Calculated properties

DFT-PBEsol gives neutral H at an interstitial site in MgK$_{2}$C$_{2}$O$_{6}$ (space group R$\bar{3}$m) (33-atom cell) a calculated width of the largest electronic gap close to E$_{F}$ of 2.651 eV and a calculated occupied-unoccupied gap of 1.129 eV.
DFT-HSE06 predicts that a Sc$_{5}$Sb$_{4}$S(100) slab (space group I4/mmm) (4.0 Å film) has a density of states within about 0.2 eV of the Fermi energy of 0.289 states/eV per atom.
DFT-PBEsol gives a TcCs$_{2}$Br$_{4}$I$_{2}$(100) slab (space group I4/mmm) (15.5 Å film) a specific surface energy of 0.1 J/m².
DFT-HSE06 gives the neutral Ba self-interstitial in NiBa$_{4}$SbO$_{8}$ (space group Cmmm) (28-atom cell) a calculated width of the largest electronic gap close to E$_{F}$ of 3.755 eV, a calculated occupied-unoccupied gap of 3.755 eV, a net spin magnetic moment per cell of 4 μB and a highest spin moment of any atom of 1.714 μB.
DFT-HSE06 gives the (010) surface of TlCdSb (space group Pnma) (9.9 Å film) an ionization energy of 4.3 eV.
DFT-HSE06 gives Al$_{5}$AsSe$_{4}$ (space group Immm) a formation energy per atom of -0.5 eV/atom.
MACE-MPA-0 (machine-learned potential) gives Al$_{2}$Ni$_{2}$Co (space group I4/mmm) (remark: without LO-TO splitting) a top zone-centre optical mode of 310 1/cm.
DFT-PBEsol gives a neutral P-on-Ga antisite (site 2 of 4) in AlGa$_{4}$P$_{3}$Sb$_{2}$ (space group Cm) (30-atom cell) a calculated width of the largest electronic gap close to E$_{F}$ of 0.312 eV and a calculated occupied-unoccupied gap of 0.312 eV.
DFT-PBEsol predicts that a (010)-oriented film of Zn$_{5}$Pd$_{6}$Y (about 12 Å thick ({110} on the underlying tetragonal axes), with Li for the outermost Pd) has an electron work function of 3.7 eV.
DFT-PBEsol gives a PbCaBa(001) slab (space group P4/nmm) (8.4 Å film) a conduction band minimum below the vacuum level of 1.9 eV.
DFT (LDA) predicts that a Ru atom occupying a Ga lattice site in β-GaSe (space group P6$_{3}$/mmc) (1 in 16) (remark: doubtful: the moment doesn't fit the electron count, so bands are partly filled on this k-mesh) has a net spin magnetic moment per cell of 0.778 μB and a highest spin moment of any atom of 0.411 μB.
OFR2 gives a neutral Al-on-Ga antisite (site 3 of 6) in AlGa$_{3}$As$_{4}$ (space group P3m1) (48-atom cell, from the pure elements) (remark: doubtful: it includes the strain energy of another functional's geometry) a formation energy of -0.3 eV.
r2SCAN+SOC gives an InTa$_{4}$Se$_{4}$S$_{4}$(001) slab (space group F$\bar{4}$3m) (15.6 Å film) (remark: doubtful: it includes the strain energy of another functional's geometry) a specific surface energy of 0.3 J/m².
DFT (LDA) gives Fe5Co3 (space group Im-3m) a mean atomic volume of 11 Å^3/atom.
DFT-HSE06 predicts that Ge substituting for B in SrGa2B2O7 (space group R32) (1 in 8) has a calculated width of the largest electronic gap close to E$_{F}$ of 2.439 eV, a calculated occupied-unoccupied gap of 2.439 eV, a net spin magnetic moment per cell of 1 μB and a highest spin moment of any atom of 0.139 μB.
DFT-HSE06 gives a sheet of GeBi2Se4 (space group R3m) (1 layer) (remark: doubtful) an ionization energy of 5.1 eV.
DFT-PBEsol gives the neutral Sc self-interstitial in Sc$_{5}$Se$_{8}$ (space group C2/m) (26-atom cell, Se-rich) a formation energy of -0.4 eV.
PBEsol+DMFT predicts that a neutral Cr-on-Cu antisite in Cu2Cr3AsS8 (space group R-3m) (28-atom cell) has a maximum long-time d-shell magnetic moment in the paramagnetic phase of 3.682 μB and a max. instantaneous d moment of 3.871 μB.
DFT-HSE06 predicts that Cu$_{4}$Pd$_{7}$Ti (space group P$\bar{3}$m1) has a density of states within about 0.4 eV of the Fermi energy of 0.356 states/eV per atom.
DSH predicts that As substituting for Nb in fergusonite YNbO4 (space group C2/c) (1 in 4) has a calculated width of the largest electronic gap close to E$_{F}$ of 6.839 eV and a calculated occupied-unoccupied gap of 6.839 eV. Experiment gives undoped YNbO4 (monoclinic fergusonite, C2/c) a band gap of 4.55 eV (powder, UV-vis diffuse reflectance).
DFT-PBEsol predicts that a neutral Au interstitial in Au3Al2 (space group R-3m) (35-atom cell) has a density of states within about 0.4 eV of the Fermi energy of 0.311 states/eV per atom.
DFT-r2SCAN gives FeWBaP$_{2}$ (space group I$\bar{4}$m2) a formation energy per atom of -0.7 eV/atom.
WC predicts that the (001) surface of Ta (space group Im-3m) (14.8 Å film) has an electron work function of 3.9 eV. In the lab, it shows a work function of 4.15 eV (single crystal, (001) face).
OFR2 predicts that Ir substituting for Au in β-Ti3Au (space group Pm-3n) (1 in 8) (remark: doubtful: it includes the strain energy of another functional's geometry) has a substitutional energy of -0.9 eV.
MACE-MPA-0 (machine-learned potential) predicts that Mg8In6AlCd (space group I4/mmm) has a polycrystalline transverse sound velocity of 1.692 km/s and a θ$_{D}$ from elastic constants of 199.8 K.
BEEF-vdW gives NiPt3O8 (space group P-3m1) (remark: doubtful: it relaxed to a cell whose proportions differ from the given one's by over 8%) an electron effective mass m* of 2.93 m_0.
DFT-r2SCAN gives C substituting for Se (next to 1 Ti and 2 Zr) in ZrTiSe4 (space group P2/m) (1 in 16) a density of states within about 0.4 eV of the Fermi energy of 0.320 states/eV per atom.
SevenNet-0 (machine-learned potential) gives a neutral vacant F site (site 1 of 2) in LiH$_{2}$AsOF$_{6}$ (space group Imma) (44-atom cell, from the pure elements) a formation energy of 3.2 eV.
DFT-PBEsol predicts that a Mg$_{2}$SeTe(110) slab (space group I$\bar{4}$2d) (17.5 Å film) has a specific surface energy of 0.4 J/m².
r2SCAN+D3(BJ) gives the (100) surface of SrPt2GaGe (space group P4/nmm) (6.5 Å film) a specific surface energy of 1.2 J/m².
DFT-PBEsol predicts that the (001) surface of LaAs2 (space group P21/c) (15.2 Å film) has a conduction band minimum below the vacuum level of 3.5 eV.
mBEEF predicts that a neutral vacant Cl site (1-fold site) in MnCl$_{4}$ (space group P2/c) (30-atom cell, Cl-rich) (remark: doubtful: it includes the strain energy of another functional's geometry) has a formation energy of 0.3 eV.